crystal  space group  case  theory  remark  ω_max(Γ) [cm^-1]  experimental value
ordered CdS0.2Te0.8  I-4, tetragonal  -  HSE06  without LO-TO splitting  250  -
CuHg2InSe4  I-4, tetragonal  under biaxial strain of -0.5% in the (001) plane  r2SCAN  without LO-TO splitting  210  -
AuCu4Sn  F-43m, cubic  -  PET-MAD-S 1.6 (machine-learned potential)  without LO-TO splitting  311  -
RbLiCdO2  C2/m  -  PBEsol  without LO-TO splitting  498  -
Co4Ni  Immm, orthorhombic  under biaxial strain of -1.2% in the (100) plane  r2SCAN  without LO-TO splitting  266  -
Pb5Se4Te  R-3m  +2% biaxial strain in the (0001) plane  HSE06  without LO-TO splitting  142  -
SiSe2  P6322, hexagonal  -  SevenNet-l3i5 (machine-learned potential)  without LO-TO splitting  416  SiSe2 (bulk chain structure of edge-sharing tetrahedra, Ibam): highest zone-centre phonon = 515 cm⁻¹ (Raman)
Zn2In3  P-3m1, trigonal  -  HSE06  without LO-TO splitting  138  -